Simulation summary

r²SCAN predicts that rhombohedral Pd4Se5S3 (R3, #146) has a ΔEf of -0.27 eV atom⁻¹.

r²SCAN gives cuprite-type Ag2O an average volume per atom of 17.9 Å³/atom. In the lab, Ag2O (Pn-3m) shows a volume of 17.50 Å³/atom (diffraction).

GGA-PBEsol gives Hf4Zr3ScSi4Ge4 (Cm) a DOS near EF (about ±0.4 eV) of 0.330 states/eV per atom and a mixing energy relative to HfZrSiGe and HfScSiGe in the Pmn21 structure of -1.225 meV atom⁻¹.

GGA-PBE gives trigonal HfTa2C3 (P-3m1, #164) a lattice parameter a of 3.205 angstrom, a unit cell dimension c of 7.847 angstrom, a mass density of 13.71 g/cm³, an average nearest-neighbor distance of 2.257 angstrom and a separation of the closest pair of atoms of 2.246 angstrom.

GGA-PBEsol gives Ga_Ge (site 1 of 2) in monoclinic HfZrGe2O8 (C2, #5) (1 of 4 replaced) (remark: doubtful: it relaxed to a cell whose proportions differ from the given one's by over 8%) a substitution energy E_sub of 1.62 eV.

r²SCAN predicts that V_P^× in trigonal Al2NP (P3m1, #156) (biaxial ε∥ = -2%, (0001) plane in the ordered lattice's basis, cell size 36 atoms) has a total spin moment ms of the cell of 1 μB and a maximum local spin moment of 0.131 μB.

PBE+D3(BJ) predicts that Bi_Te in trigonal MoReS3Te (P3m1, #156) (1 of 4 replaced) has a DOS near EF (about ±0.4 eV) of 0.295 states/eV per atom.

r2SCAN+SOC gives the (110) surface of Mo (Im-3m) (13.4 Å film) a DOS near EF (about ±0.2 eV) of 0.727 states/eV per atom.

PBE+D3(BJ) predicts that a two-dimensional crystal of 10H-PbI2 (thickness 1 layer) has an ionisation energy of 6.33 eV.

optB86b-vdW gives a two-dimensional crystal of monoclinic AsPTe3 (C2/m, #12) (thickness 1 layer) an ionisation energy of 4.65 eV.

LAK gives the (100) surface of orthorhombic GaAl4Sb5 (Imm2, #44) (t_film = 8.7 Å) an ionisation energy of 4.99 eV.

GGA-PBE gives the (001) surface of rocksalt InN (Fm-3m, #225) (t_film = 4.7 Å) a work function Φ of 4.27 eV.

GGA-PBE gives TaTi3Si4 (Pmmm) a DOS near EF (about ±0.4 eV) of 0.607 states/eV per atom.

GGA-PBEsol predicts that N_Ge in cubic Si4GeC3 (P-43m, #215) (1 of 4 replaced) has a substitution energy E_sub of -4.76 eV.

PBE+D3(BJ) gives V_Ti^× in 1T-TiS2 (P-3m1, #164) (27-atom supercell at +1.5% equibiaxial strain parallel to (0001), Ti-rich growth conditions) (remark: doubtful: the cell, or its vacuum, may be too small for this result) an energy of formation of 6.67 eV.

GGA-PBEsol predicts that the (11-20) surface of trigonal Ca2SbCl (P3m1, #156) (t_film = 6.9 Å) has an average nearest-neighbor distance of 2.798 angstrom, a slab thickness between the outermost nuclei of 4.947 angstrom and a separation of the closest pair of atoms of 2.669 angstrom.